Al6TeO12 in R-3 / HSEsol / m_e*: 0.53 m0
Al2In4As3Sb3 in P3m1 / HSE / calculated band-gap energy: 0.00 eV
Sc3InYN5 in R3m / GGA-PBEsol / hole effective mass (harmonic mean over directions): 0.399 m0 / Hill-averaged shear modulus G_H: 128.0 GPa / E_VRH: 315.2 GPa / stiffness matrix element C11: 383.5 GPa / stiffness matrix element C12: 108.1 GPa
CaRbCsClI3 in Imm2 / r²SCAN / atomic volume: 45.2 Å3/atom
ScRh2NiB in P4/mmm, -3% biaxial strain in the (110) plane / HSE (remark: without LO-TO splitting) / highest-frequency Γ mode without LO–TO splitting: 690 cm^-1
NiRuW2 in P4/mmm / WC / density of states within about 0.2 eV of the Fermi energy: 0.564 states/eV per atom / mean carrier speed at the Fermi energy: 5.056 10⁵ m/s
CdZnSe2 in P3m1, 3 + 3 superlattice / r²SCAN / calculated band-gap energy: 1.19 eV [measured: CdZnSe2 (alloy, F-43m): band gap = 2.1 eV (experimental value quoted from Adachi's 2009 compilation)]
AlZn in R-3m / BEEF-vdW / c-axis resistivity–mean free path product: 6.108 10⁻¹⁶ Ω m²
Ga3AgBa in I4mm / GGA-PBEsol / density of states within about 0.2 eV of the Fermi energy: 0.421 states/eV per atom / Hill-averaged shear modulus G_H: 27.99 GPa / E_VRH: 72.16 GPa / stiffness matrix element C11: 91.28 GPa / stiffness matrix element C12: 25.80 GPa / stiffness matrix element C13: 49.14 GPa
Ni3Si in I4/mmm, on the lattice of Ni3Ge / GGA-PBEsol (remark: without LO-TO splitting) / highest-frequency Γ mode without LO–TO splitting: 291 cm^-1
Sr2SSe in R3m / HSE / calculated minimum direct band gap: 3.763 eV
SnCdS2 in C2/m, -2.4% biaxial strain in the (001) plane / GGA-PBEsol / lowest zone-center optical phonon frequency (negative if imaginary): 59.44 cm^-1
Al6Si5 in R-3c / HSE / m_e*: 0.27 m0
GaZrCN in R3m / r²SCAN / E_f: -0.50 eV atom⁻¹
Al4GaN2Sb3 in I-4m2 / HSE (remark: doubtful: it relaxed to a cell whose proportions differ from the given one's by over 8%) / E_f: -0.17 eV atom⁻¹
SrBaCl4 in P4/mmm / r²SCAN / highest Γ-point phonon frequency of the simulation cell: 205.3 cm^-1 / formation energy referenced to the Fm-3m phases of SrCl2 and BaCl2: 8.051 meV/atom